compound & space group & system & measured & theory & remark & result \\
\hline
NiSO₄·H₂O & C2/c, #15 & - & - & revPBE+D3 & D3 may have made this false & computed direct band gap 1.66 eV \\
AlTi4N3 & P63/mmc & - & volume = 11.33 Å³/atom (diffraction) & r2SCAN, at 300 K with vibrations & - & V/N 11.4 Å3/atom \\
rhombohedral elemental antimony & R3̄m, #166 & - & C44 = 39.3 GPa (single crystal, 295 K), C66 = 34.2 GPa (single crystal, 298 K) & r2SCAN meta-GGA & - & stiffness matrix element C44 30.0 GPa; stiffness matrix element C66 35.7 GPa \\
hetaerolite (zinc manganese oxide) & - & - & - & RPBE & - & maximum Gamma-point phonon wavenumber with the LO-TO correction 655 cm-1 \\
Zn₃In₂S₆ & P3m1, #156 & - & a = 3.87, c = 18.9 Å (diffraction) & GGA-PBE & - & unit-cell edge length a 3.912 Å; c 18.464 Å \\
3C-carborundum & - & - & static permittivity = 9.75 (3C) & HSE06 hybrid DFT & - & static dielectric constant ε0 9.6 \\
cubic silicon diphosphide & - & - & a = 5.704 Å (cubic pyrite-type, powder X-ray diffraction) & rev-vdW-DF2 & - & unit-cell edge length a 5.738 Å \\
RbY(TeO₃)₂ & Pnma, #62 & - & volume = 17.90 Å³/atom (298 K, diffraction) & HSEsol & - & V/N 17.6 Å3/atom \\
cobalt gallate & Imma, #74 & - & CoGa2O4 (spinel, Fd-3m): optical gap = 3.55 eV (single crystal, pseudo-direct, optical absorption) & DFT-LDA & - & computed electronic band gap 0.00 eV \\
half-Heusler titanium cobalt antimonide & F4̄3m, #216 & - & - & revPBE+D3 & - & magnetization M 0.00 μB/atom \\
LiZnN & F-43m & on the r2SCAN structure & band gap = 1.98 eV (photoacoustic spectroscopy) & G₀W₀@r2SCAN & - & computed direct band gap 2.06 eV \\
lead tetraborate & Pmn2₁, #31 & using the r²SCAN-relaxed structure & - & RPA & - & atomisation energy per atom 6.01 eV atom⁻¹ \\